Simulation summary

KLi2LaBi2 (P-3m1) by PET-OMAD-S (machine-learned potential) → E$_{f}$ -0.7 eV per atom
Mg1 O8 Zn7 (P3m1) by DFT-PBEsol → mean atomic volume 12 Å^3/atom
C1 Hg1 N2 (P2$_{1}$/c), biaxially strained by -0.5% in the (001) plane by r2SCAN+rVV10 → lattice parameter a 5.441 angstrom, length of lattice vector b 6.997 angstrom, lattice parameter c 6.716 angstrom, density 6.650 g cm⁻³, average nearest-neighbor distance ⟨d$_{NN}$⟩ 1.443 angstrom, shortest Hg–X distance (X in the first shell) 2.107 angstrom; vs expt.: C1 Hg1 N2 (P21/c): a = 5.552 Å (diffraction by Liu et al., on the paper's own axes)
Co1 Ga3 Zr4 (Pmm2) by BEEF-vdW → calculated band-gap energy 0.0 eV
Au4CuAg4 (I-42m) by HSEsol → DOS near E$_{F}$ (about ±0.2 eV) 0.223 states/eV per atom
Ge1 Mg1 O3 (P2$_{1}$/m), +3% strain applied along the [010] axis by r2SCAN+D3(BJ) → elastic strain energy 9.062 meV per atom, uniaxial tensile stress (negative in compression) 8.205 GPa
Rh2CoGe (I4/mmm) by DFT-PBEsol → bulk modulus 236 GPa
Ag1 Li1 S1 Se2 Si1 (P2$_{1}$) by DFT-HSE06 → strong-absorption edge at α = 10 × 10⁴ cm⁻¹ 3.479 eV, reflectance R at λ = 589 nm 17.24 %, real refractive index (589 nm) 2.420, absorption index k at 589 nm 0.000, real refractive index (193 nm) 2.486, absorption index k at 193 nm 1.380
Ge4 S1 Se2 Te1 (R3m) by DFT-r2SCAN → calculated band-gap energy 0.4 eV
Ge2 Ni1 V1 Zr2 (P$\bar{4}$m2) by MACE-MPA-0 (machine-learned potential) → lowest zone-centre optic mode frequency (negative when imaginary) 98.86 cm-1
CO2-III (Cmce), at 1 GPa by HSE06+BSE → E$_{b}$^exc of the direct-exciton ground state 4.729 eV, index of refraction at 589 nm (excitons included) 1.534; vs expt.: CO2 (cubic) at ambient pressure: refractive index = 1.4 (at 589 nm, solid CO2)
CoMn2TaO6 (P1) by DFT-PBEsol → density 7.008 g cm⁻³, average nearest-neighbor distance ⟨d$_{NN}$⟩ 1.932 angstrom, lattice parameter a 4.997 angstrom, length of lattice vector b 5.087 angstrom, lattice parameter c 5.463 angstrom, avg. NN distance at the Ta site (6 neighbors) 2.005 angstrom